DFT results

According to PBEsol, AlB2-type B2Cr [P6/mmm, hexagonal] (+3% biaxial strain in the (0001) plane, other dimensions held) has an average nearest-neighbor distance of 1.935 Å, a shortest B–neighbor distance in the first coordination shell of 1.758 Å and a longest B–neighbour distance in the first coordination sphere of 1.758 Å. According to PBEsol, HgS2Te3Zn4 [R3m, rhombohedral] has a formation energy per atom of -0.41 eV atom⁻¹. At the PBEsol level, baddeleyite O2Ti shows a volume of 9.6 Å^3/atom. Measurements on it find a volume of 8.68 Å³/atom (diffraction). According to PBEsol+D3(BJ), enargite-type Cu3PSe4 (-2% biaxial strain in the (001) plane) has a calculated band-gap energy of 0.29 eV. As measured, unstrained Cu3PSe4 (Pmn21) has a band gap of 1.35 eV (optical band gap). At the PET-MAD-S 1.6 (machine-learned potential) level, NbTlZn2 [P4/mmm, tetragonal] shows a lowest q = 0 optical phonon frequency ν_opt (minus sign if imaginary) of 99.34 cm⁻¹. According to PET-OMAD-S (machine-learned potential), BaAg2GaSe4 [I-42m] has a volume of 25.1 Å^3/atom. According to optB86b-vdW+U+SOC, C10H2CuF12O4 [P-1, triclinic] (at 3 GPa) has a maximum spin magnetic moment on a single atom of 0.653 Bohr magnetons and a largest magnitude of the atomic orbital moment μL of 0.036 Bohr magnetons. At the r2SCAN level, AgAlBr3Cl [P1, triclinic] shows a unit cell dimension a of 5.962 Å, a lattice parameter b of 6.022 Å, a unit-cell edge length c of 6.766 Å, a density of 3.556 g/cm^3 and an average nearest-neighbor distance of 2.316 Å. According to rVV10, Br6C6 [P2_1/c, monoclinic] has a volume of 21.4 Å^3/atom. At the PBEsol+DMFT level, FeB-type SiTi (+6.75% shear strain between [001] and [010]) shows a largest long-lived d-shell local moment in the paramagnetic state of 0.027 Bohr magnetons, a maximum equal-time d-shell moment of 1.638 Bohr magnetons and a quasiparticle mass enhancement of 1.136. According to r2SCAN, Cu3Ti2 [P4/nmm, tetragonal] (+3.6% biaxial strain in the (001) plane) has a net magnetization of 0.07 μB per atom. At the SevenNet-l3i5 (machine-learned potential) level, V3Cr3Sb2 [R32] shows a C44 of 36.59 GPa, an isotropic Poisson ratio (VRH) of 0.402, a polycrystalline longitudinal sound velocity of 5.473 km/s, a shear sound speed (polycrystalline) of 2.214 km/s and a θD from the mean sound velocity of 309.9 K. According to HSE06, AuGd3In3Pt2 [P-62m, hexagonal] has a volume of 22.5 Å^3/atom. According to r2SCAN, TiSi2O6 [C2] has a shortest Si–neighbor distance in the first coordination shell of 1.617 Å and a longest Si–neighbour distance in the first coordination sphere of 1.623 Å. At the PET-OMat-S (machine-learned potential) level, AgF3Mn [Pm-3m, cubic] shows a volume of 14.8 Å^3/atom. At the PET-OMat-S (machine-learned potential) level, Ag2Cu9IrNi3 [Cm, monoclinic] shows a formation energy per atom of 0.16 eV atom⁻¹. At the r2SCAN level, Al3B4Sb5As2 [Imm2] shows a volume of 21.1 Å^3/atom. At the optB86b-vdW level, Ti6C5S [C2/m] shows a mean density of states in a window of roughly ±0.4 eV centred on EF of 0.314 states/eV per atom. According to r2SCAN, AlAs3GaIn [I4mm, tetragonal] has a mean density of states in a window of roughly ±0.2 eV centred on EF of 0.303 states/eV per atom. According to r²SCAN+D3(BJ), C8H6Se2 [P21/c] (at 1 GPa) has a volume of 11.2 Å^3/atom. According to r2SCAN, Co2NiRu2 [I4mm, tetragonal] (remark: doubtful) has a formation energy per atom of 0.20 eV atom⁻¹. According to PBEsol, Ga2Se2Te [I4_1md, tetragonal] (-0.5% biaxial strain in the (100) plane) has a harmonic average of the effective mass of holes over crystal directions of 0.387 mₑ, a strain-induced change in total energy of 0.343 meV atom⁻¹ and a mean in-plane normal stress in the tension-positive convention of -0.262 GPa. At the SevenNet-0 (machine-learned potential) level, AuIn5Pd3Sn3 [Cm, monoclinic] shows a formation energy per atom of -0.39 eV atom⁻¹. According to optPBE-vdW, a sheet of Hf4ZrSe10 (+3% biaxial strain in its plane) has an electron affinity (EA) of 5.05 eV. At the optPBE-vdW level, MgRuCuZn [Pmmm] shows a volume of 14.3 Å^3/atom. At the PBEsol level, F6ReSn [R-3, rhombohedral] shows a harmonic average of the effective mass of holes over crystal directions of 2.630 mₑ and a maximum spin magnetic moment on a single atom of 2.338 Bohr magnetons. According to r2SCAN, η-Mn3N2 [I4/mmm, tetragonal] (spins alternating (100) planes) has a density of 6.023 g/cm^3 and an average nearest-neighbor distance of 1.998 Å. According to HSE06+BSE, PbCO3 [R32] has a binding energy E_bind of the lowest momentum-direct exciton of 0.685 eV, an excitation energy of the lowest-lying bright excitonic state of 4.200 eV and a refractive index at 589 nm including excitonic effects of 2.156. As measured, PbCO3 (cerussite, Pnma) has a refractive index of 1.98 (at 589 nm, mean over polarisations). At the r2SCAN level, α-Ga2O3 (+6.75% shear strain between [11-20] and [1-100]) shows an absorption edge at α = 10 μm⁻¹ of 4.808 eV, a reflectance R at λ = 589 nm of 11.06 %, a n(589 nm) of 1.997, an imaginary refractive index (589 nm) of 0.000, a n(193 nm) of 2.261 and an imaginary refractive index (193 nm) of 0.304. In experiments on Ga2O3 (R-3c), the refractive index is 2.01 (film, 269 nm, at 633 nm, spectroscopic ellipsometry). At the TASK level, GeSe2 [I-42d] (+0.8% biaxial strain in the (001) plane) shows a CBM effective mass of 0.82 mₑ. At the r2SCAN level, NiAs-type AlAs [P63/mmc] (+1% biaxial strain in the (0001) plane) shows a (0001) out-of-plane strain of -0.548 %. At the WC level, AuBi3O6 [P2/m, monoclinic] shows a θD from the mean sound velocity of 243.4 K.